DFT results

r2SCAN+rVV10 predicts that Sr2IBrF2 in P4mm has a V/N of 23.8 Å^3/atom.
r2SCAN+U gives RuV2O6 in P4_2/mnm a calculated band gap of 0.19 eV.
r2SCAN+U gives CrNbF6 in P-1 a density of 3.72 g/cm³ and an energy above the convex hull of competing phases of 30 meV atom⁻¹.
PBE gives Li2Mn5F12 in C2/m a heat of formation of -2.41 eV/atom.
LDA predicts that Pd2PbSb in P-6m2 has a net spin moment of 0.00 Bohr magnetons per atom.
r2SCAN+rVV10 predicts that Rb2Mn3SnAs4 in Cm has a density of 4.87 g/cm³ and a cohesive energy (E_coh) of 3.32 eV/atom.
the learned potential PET-MAD, at its own relaxed structure and not DFT's gives K3HgZn2Sb2 in R-3m a MLIP-relaxed volume of 34.03 Å^3/atom, a ML-potential energy of formation for structures optimised with the same potential of -0.435 eV/atom and a machine-learned force field energy above the hull of competing phases at MLFF-optimised geometries of 57 meV atom⁻¹.
r2SCAN gives V5Si3 in I4/mcm a net spin moment of 0.00 Bohr magnetons per atom.
r2SCAN+rVV10 predicts that RbAuTe in Pmma has a density of 6.41 g/cm³, an energy above the convex hull of competing phases of -52 meV atom⁻¹ and a cohesive energy (E_coh) of 3.12 eV/atom.
diffusion Monte Carlo on cohesion (with LDA's fixed nodes) predicts that AsSeI in C2/m has an atomisation energy per atom calculated with diffusion QMC of 2.32 eV/atom.
r2SCAN predicts that CuNb2S4 in R3m has a heat of formation of -1.09 eV/atom.
r2SCAN+D4 predicts that LaTeI in Pnma has a heat of formation of -1.76 eV/atom.
r2SCAN+rVV10 gives InSeI in R3m a net spin moment of 0.00 Bohr magnetons per atom.
AFQMC on the volume (with the RPA's size correction and r2SCAN's curve) gives LiScGe2O6 in R3 an AFQMC equilibrium volume of 10.00 Å^3/atom and an auxiliary-field QMC bulk modulus B of 154 GPa. Experiment gives LiScGe2O6 (P21/c) a bulk modulus of 85.6 GPa (single crystal, single-crystal X-ray diffraction in a diamond-anvil cell).
r2SCAN gives KMnZnSb2 in I-4m2 a density of 4.77 g/cm³, an energy above the convex hull of competing phases of 26 meV atom⁻¹, a cohesive energy (E_coh) of 2.51 eV/atom and a Fermi-level density of states of 0.22 per eV per atom.
r2SCAN+U predicts that FeAlO2(OH)2 in Cc has a V/N of 7.7 Å^3/atom.
r2SCAN+U predicts that K4Mn3F12 in Cmmm has a heat of formation of -3.01 eV/atom.
r2SCAN gives VNi6Ga in P4/mmm a heat of formation of -0.28 eV/atom.
r2SCAN predicts that LiLuO2 in I4_1/amd has a density of 7.44 g/cm³, an energy above the convex hull of competing phases of 8 meV atom⁻¹ and a cohesive energy (E_coh) of 6.03 eV/atom.
r2SCAN gives LaAuSb2 in P4/nmm a shear modulus G of 27 GPa and a tensile modulus of 71 GPa.
r2SCAN gives wurtzite MnO in P63mc a density of 4.58 g/cm³ and a cohesive energy (E_coh) of 4.94 eV/atom. As measured, MnO (Fm-3m) has a density of 5.39 g/cm³ (single crystal, 298 K) and a cohesive energy of 219 kcal/mol (six-coordinate structure).
PBEsol+U+V (U and V by linear response) predicts that CrMoO4 in I41md (element: Cr) has a band gap calculated with PBEsol+U+V of 2.12 eV.
r2SCAN predicts that ZnMn2O3 in Cmc2_1 has a maximum local magnetic moment of 3.90 μB, a μ0M of 0.00 T and an energy gain of the FM state over the most stable alternative spin configuration of -154 meV per magnetic atom.
r2SCAN gives Li2MgAu in F-43m a V/N of 16.5 Å^3/atom.